crystal; symmetry; system; experiment; functional; remark; result
TiNbSi4; Amm2; -; -; r²SCAN; -; D(E) averaged from about 0.2 eV below to about 0.2 eV above E_F 0.384 states/eV per atom
ordered Mg0.25Cd0.5Zn0.25O; Pm, No. 6; -; -; PBE; -; hole effective mass m_h* harmonically averaged over directions 0.399 m0
InSbS3; -; nanosheet; -; HSE06@PBE; -; calculated minimum direct band gap 2.017 eV
Ga3P2Sb; P3m1; -; -; PBEsol; -; "mass per unit volume 4.779 g/cm³; mean distance to the closest neighbouring atom 2.396 Å; lattice parameter a 4.001 Å; unit-cell edge length c 9.845 Å; average distance from the Ga site to its 4 nearest neighbors 2.457 Å"
TaWN2; Pmm2, No. 25; -; -; PBEsol; -; cell volume per atom 10.4 Å³/atom
TiSiO4 (titanium orthosilicate); F-43m, No. 216; -; -; AM05; -; electron band mass 3.57 m0
PbSiC2; P3m1; -1% biaxial strain in the (10-10) plane; -; GW (G0W0@PBE); -; calculated minimum direct band gap 1.248 eV
CdZn3O4; R3m; -0.75% biaxial strain in the (0001) plane; -; PBEsol; -; ε_zz (z normal to the (0001) plane) 0.641 %
NaAgCl2; Amm2; -; -; PBEsol; -; electron band mass 0.30 m0
B2 MnNi; Pm-3m; -; -; PBE; -; "D(E) averaged from about 0.2 eV below to about 0.2 eV above E_F 0.758 states/eV per atom; mean Fermi velocity ⟨v_F⟩ 3.526 10⁵ m/s; spin polarisation near the Fermi level -60.84 %; max. atomic spin moment m_s 3.431 Bohr magnetons"
HfFe2SnSb; I4mm, No. 107; -; -; PBE; not the ground state; cell volume per atom 19.2 Å³/atom
α-tungsten trioxide; P4/nmm, No. 129; -; -; PBEsol; -; "Hill shear modulus 97.46 GPa; Young's modulus (Voigt–Reuss–Hill average) 246.5 GPa; energy difference ΔE with respect to the P-421m phase 4.56 meV atom⁻¹; VRH Poisson's ratio 0.265; polycrystalline longitudinal sound velocity 6.628 km/s"
anti-CdCl2-type Cs2O; R-3m; -; -; PET-MAD-S 1.6 (machine-learned potential); "doubtful: it relaxed to a cell whose proportions differ from the given one's by over 8%; without LO-TO splitting"; highest Γ-point phonon frequency 259 cm⁻¹
Nb3CB2; Amm2, No. 38; -; -; optB88-vdW; -; heat of formation -0.34 eV per atom
Pt2Si (diplatinum silicide); P63/mmc, No. 194; at 20 GPa; Pt2Si (I4/mmm) at ambient pressure: volume = 15.49 Å³/atom (diffraction); r²SCAN; -; cell volume per atom 13.6 Å³/atom
B2 MgPd; -; -; -; LAK; doubtful; mean Fermi velocity ⟨v_F⟩ 6.402 10⁵ m/s